Ni3ZnB2 (space group C2/m); Meep, on r2SCAN; ER of the wire-grid polarizer (WGP) at 248 nm 31.8 dB; wire-grid transmission for the passed polarisation at 248 nm 44 %
delafossite AgGaO₂ (space group R3̄m); r2SCANh; volume 11.9 A^3/atom [experiment: AgGaO2 (Pna21): volume = 13.59 Å³/atom (293 K, diffraction)]
monoclinic Ag₂CdGeTe₂Se₂ (space group C2), temperature: 300; HSE06 hybrid DFT; component of the lattice thermal conductivity tensor along c at 300 K (DFT-HSE06, BTE) 1.01 W/mK
cubic Ba₂NiUO₆ (space group Fm3̄m), (110)-oriented surface; r2SCAN+U; ionization potential 5.40 eV
orthorhombic ScAl₃N₄ (space group Amm2); r2SCAN meta-GGA; bulk elastic modulus 188 GPa
monoclinic YGa₃N₄ (space group Cm), (111̄)-oriented surface; r2SCAN meta-GGA; surface energy γ 1.23 J/m²
Nb3Mo (space group Fm-3m); r2SCAN, from the Fermi surface; average unscreened plasma frequency 8.55 eV
hcp Mg (space group P6₃/mmc); r2SCAN meta-GGA; modulus of elasticity in shear 22 GPa; modulus of elasticity in tension 55 GPa [experiment: shear modulus = 17.7 GPa (hexagonal), Young's modulus = 45 GPa (hexagonal)]
NaGe3SbTe5 (space group R3m); r2SCAN+rVV10; κL along a at 300 K (BTE, r2SCAN) 1.27 W/mK; lattice thermal cond. κ_latt ∥ b (T = 300 K, r2SCAN, Boltzmann eq.) 1.27 W/mK; lattice thermal conductivity along the c axis at 300 K (BTE, r2SCAN) 0.63 W/mK; cutoff MFP giving half of the total lattice thermal conductivity at 300 K by the BTE with the r2SCAN meta-GGA 5.9 nm; isotopically pure average lattice thermal conductivity at 300 K (r2SCAN, BTE) 1.06 W/mK; r2SCAN BTE 4ph share of heat-carrying phonon scattering at T = 300 K 13.7 %
orthorhombic Sc₇Ga₂Te₂ (space group Imm2); r2SCAN+rVV10; redness minus yellowness (a* − b*) -9.3
orthorhombic TiGeSi (space group Cmcm); r2SCAN meta-GGA; minimum over directions of the phonon-limited resistivity ρ at 300 K (r2SCAN, with SOC correction if any) 15.08 μΩ-cm
orthorhombic SbSeI (space group Pnma), (103)-oriented surface; r2SCAN+rVV10; surface energy γ 0.26 J/m²
orthorhombic CrVO4 (space group Cmcm); harmonic phonons in HSE06 (as a correction to r2SCAN's, with PBEsol+U's Born charges); rms vibrational amplitude of oxygen along a single axis at 298 K with the HSE06 hybrid functional 0.078 Å; average vibrational frequency of oxygen atoms with the HSE06 hybrid functional 477 1/cm
monoclinic Al₅Sb₃Te₃ (space group Cm); r2SCAN meta-GGA; ΔEf -0.38 eV/atom
rhombohedral Ra₃CdO₄ (space group R3̄c), (011̄5)-oriented surface; r2SCAN meta-GGA (remark: perhaps lowered by a distortion); surface energy γ 0.51 J/m²
monoclinic La₂Cu₂Al (space group C2/c); r2SCAN, Reuss's bound at 300 K; bulk modulus (Reuss bound) at 300 K calculated with r²SCAN 59.6 GPa
kyawthuite (BiSbO₄), (100)-oriented surface; r2SCAN+rVV10 (remark: may be polar); surface energy γ 1.93 J/m²
monoclinic SbTeSe₃ (space group P2₁/m); r2SCAN+rVV10, with independent particles; Im(ñ) of the film at 193 nm 1.36; index of refraction of the film at 193 nm 1.20
rhombohedral GaS (space group R3̄m), (0001)-oriented surface; r2SCAN+rVV10; surface energy γ 0.13 J/m²
rhombohedral Bi₆TeO₁₂ (space group R3̄), (112̄0)-oriented surface; r2SCAN+rVV10; ionization potential 5.17 eV
rhombohedral Sb₄Te₃S₃ (space group R3m); r2SCAN+D4; density ρ 5.60 g cm⁻³; decomposition energy ΔEd (compound minus competing phases) 30 meV/atom
MnRu3 (space group P63/mmc), (20-21) surface; r2SCAN meta-GGA; workfunction 4.73 eV
SrBi2O6 (space group P-31m), (2-1-11) surface; r2SCAN+rVV10; surface energy γ 0.97 J/m²
orthorhombic HfTi₂C₃ (space group Immm); the Boltzmann equation for a metal (r2SCAN, scaled by Ziman's formula, with PBEsol's spin-orbit correction); phonon-limited resistivity at 77 K from the Ziman formula (r2SCAN, including any spin-orbit correction) 0.75 μΩ-cm
monoclinic HgSnS₃ (space group P2₁/m); r2SCAN meta-GGA; bulk elastic modulus 36 GPa
tetragonal CdMnAl₄Se₈ (space group P4̄); Boltzmann equation in r2SCAN+rVV10 (remark: without scattering by spins); ratio of κL in the most conductive direction to that in the least conductive at 300 K (Boltzmann transport, r²SCAN) 1.05; lattice thermal conductivity along the least conductive direction at 300 K (BTE, r2SCAN) 4.60 W/mK; average lattice thermal conductivity at 300 K (r2SCAN+rVV10) 4.67 W/mK
ScNiSn (space group P-62m); r2SCAN meta-GGA; density ρ 7.02 g cm⁻³; decomposition energy ΔEd (compound minus competing phases) -2 meV/atom; cohesive energy per atom 4.63 eV/atom; electronic density of states at the Fermi level N(EF) 0.29 per eV per atom
orthorhombic Ho₃NTe₃ (space group Pnma); HSE06 hybrid DFT (remark: 4f moments left out); magnetic moment 0.00 μ_B/atom
monoclinic Cu₂ZnGeSe₂S₂ (space group C2); HSE06 hybrid DFT; ΔEf -0.53 eV/atom
trigonal GaAlN₂ (space group P3m1); rev-vdW-DF2; magnetic moment 0.00 μ_B/atom
monoclinic Al₂VO₅ (space group C2/c); r2SCAN+U; magnetic moment 0.00 μ_B/atom
monoclinic Nb₂O₃ (space group C2/c); r2SCANh; ΔEf -2.56 eV/atom